First-principles data

| compound | symmetry | case | functional | remark | total magnetic moment per atom [μB/atom] | measured |
|---|---|---|---|---|---|---|
| TaCo2Ni | I-4m2 | - | HISS | - | 0.67 | - |
| CoFeBi$_2$O$_8$ | #65 | - | WC | doubtful: the result may owe much to the strain of another method's geometry | 0.38 | - |
| CeLi2Zn3 | P6/mmm | - | DFT-PBEsol | - | 0.15 | - |
| FeS$_6$F$_2$ | #2 | ↑↓↑↓ spin stacking of (001) planes | DFT (LDA) | - | 0.00 | - |
| Na$_2$AlFeO$_4$ | #10 | - | DFT-HSE06 | - | 0.00 | - |
| MnGa$_4$ | #229 | applied [110]–[001] shear of +3% | DFT-HSE06 | not the ground state | 0.20 | - |
| CaFeIrGe$_2$ | #119 | +1.5% (100) biaxial strain, out-of-plane dimension fixed | DFT-PBEsol | - | 0.17 | - |
| Fe$_3$PdNi$_{12}$ | #123 | applied [001]–[110] shear of +4.5% | BEEF-vdW | - | 1.01 | - |
| Co$_8$Al | #139 | ferromagnetic configuration | DFT-PBEsol | - | 1.26 | - |
| CoRhBr6 | R-3 | - | DFT-PBEsol | - | 0.46 | - |
| CuMn2Se4 | Fd-3m | spins up-up-down-down | OFR2 | - | 0.00 | - |
| Au7Co | Fm-3m | on the lattice of Ir7Co | BLYP | - | 0.14 | - |
| MgGdPd4In2 | R-3m | - | LDA (VWN) | - | 0.88 | - |
| Fe$_5$Pt$_4$Co | #47 | - | DFT-r2SCAN | - | 1.85 | - |
| Rb$_2$NaFeBr$_6$ | #225 | - | PBEsol+SOC | not the ground state | 0.50 | - |
| CoMn | #164 | - | DFT (LDA) | - | 1.52 | - |
| FeTi$_2$S$_4$ | #227 | 6 GPa | DFT-PBEsol | - | 0.00 | - |
| C12H36Cl12O6S6Tc3 | P-1 | - | r2SCAN0 | - | 0.12 | - |
| FeB-type MnB | Pnma | - | DFT-r2SCAN | - | 1.01 | saturation moment per atom = 0.96 μB (extrapolated to 0 K) |
| FeCo2Ni | I-4m2 | +0.8% biaxial strain in the (001) plane | HISS | doubtful: the cells may be in different spin or electronic states, so their differences needn't come from the stated change | 1.99 | - |
| Ca$_2$IrGaO$_6$ | #12 | +1.5% (010) biaxial strain, out-of-plane dimension fixed | GAM | - | 0.20 | - |
| TiFeCo$_4$ | #216 | - | DFT-r2SCAN | doubtful | 1.43 | - |
| RuAg$_2$Cu$_3$ | #156 | +2.4% (0001) biaxial strain, out-of-plane dimension fixed | r2SCAN-L | doubtful | 0.17 | - |
| FePt | #166 | - | DFT (LDA) | - | 1.50 | FePt (P4/mmm): saturation moment per atom = 1.7 μB (magnetization) |
| Fe$_4$CoPd$_3$ | #123 | - | DFT-r2SCAN | - | 1.92 | - |
| Fe$_5$Pt$_4$Ni | #123 | uniaxial strain ε = -0.75% along [001] | DFT-PBEsol | - | 1.61 | - |
| C$_8$H$_{12}$Cl$_4$N$_4$O$_2$V$_2$ | #2 | 0.5 GPa | LDA+U | - | 0.06 | - |
| TaNbRuCo$_3$ | #160 | +1.6% (11$\bar{2}$0) biaxial strain | DFT-PBEsol | doubtful | 0.13 | - |
| Ni2In-type Mn$_2$Sn | - | ↑↓↑↓ spin stacking of (11$\bar{2}$0) planes | DFT-PBEsol | - | 0.00 | Mn2Sn (P63/mmc): saturation moment per atom = 0.9 μB |
| α-Fe$_2$O$_3$ | #167 | 2.5 GPa | optB88-vdW+SOC | doubtful: the result may owe much to the strain of another method's geometry | 0.40 | Fe2O3 (α (hematite), R-3c) at ambient pressure: saturation moment per atom = 0.002 μB (in a saturating field, along perpendicular to [111], weak ferromagnetic moment of canted antiferromagnet) |
| Mn$_4$NbPtC$_2$ | #71 | - | DFT-PBEsol | - | 0.17 | - |
| Mn$_2$Cd$_5$Ga | #55 | - | DFT-PBEsol | - | 0.79 | - |